Within r²SCAN+D3(BJ), Cl3NbO (P-421m) (+3.6% uniaxial strain along [100]) (remark: doubtful) is found to have a unit-cell edge length c of 3.877 Å, an average nearest-neighbor distance of 2.135 Å, a shortest center-to-vertex distance in the Nb coordination polyhedron of 1.784 Å and a maximum first-shell bond length around niobium of 1.784 Å. Measurements on unstrained Cl3NbO (P-421m) find a = 10.896, c = 3.948 Å (X-ray diffraction). Within DFT-PBEsol, MoP (P-6m2) (-2% uniaxial strain along [11-20]) is found to have a unit-cell edge length c of 3.186 Å, a density of 7.535 g/cm3, an average nearest-neighbor distance of 2.429 Å, a shortest center-to-vertex distance in the P coordination polyhedron of 2.429 Å, a maximum first-shell bond length around phosphorus of 2.440 Å and a mean strain normal to the load axis of 0.502 %. Experimentally, unstrained MoP (P-6m2) has a density of 7.34 g/cm³. Experimentally, unstrained MoP (WC type, hexagonal, P-6m2) has a = 3.23, c = 3.207 Å. Within DFT-PBEsol, AsBInSb (Pmm2) (+1% biaxial strain in the (001) plane) (remark: doubtful) is found to have a unit-cell edge length c of 6.319 Å and an ε_⊥ (normal to the (001) plane) of -1.561 %. AgAs2BaRh (I-4m2) (+3% biaxial strain in the (001) plane) was studied in DFT-PBE (remark: doubtful), where its unit-cell edge length c equals 11.06 Å. Within DFT-PBEsol, ErH6KZn (P3m1) (remark: not the ground state; doubtful) is found to have a unit-cell edge length c of 4.029 Å. O6ScSn2Ta (Pmm2) was studied in DFT-PBE (remark: doubtful), where its unit-cell edge length c equals 4.563 Å. Al2GaNi9 (P4/mmm) (+2% uniaxial strain along [100]) was studied in DFT (LDA), where its unit-cell edge length c equals 10.38 Å, its density equals 8.478 g/cm3, its average nearest-neighbor distance equals 2.446 Å, its shortest center-to-vertex distance in the Ga coordination polyhedron equals 2.448 Å, its maximum first-shell bond length around gallium equals 2.484 Å and its mean strain normal to the load axis equals -0.778 %. Li2PdPtZn4 (R-3m) (-3% uniaxial strain along [11-20]) was studied in DFT (LDA), where its unit-cell edge length c equals 20.62 Å, its density equals 9.150 g/cm3, its average nearest-neighbor distance equals 2.567 Å, its shortest center-to-vertex distance in the Pd coordination polyhedron equals 2.570 Å, its maximum first-shell bond length around palladium equals 2.573 Å and its mean strain normal to the load axis equals 1.509 %.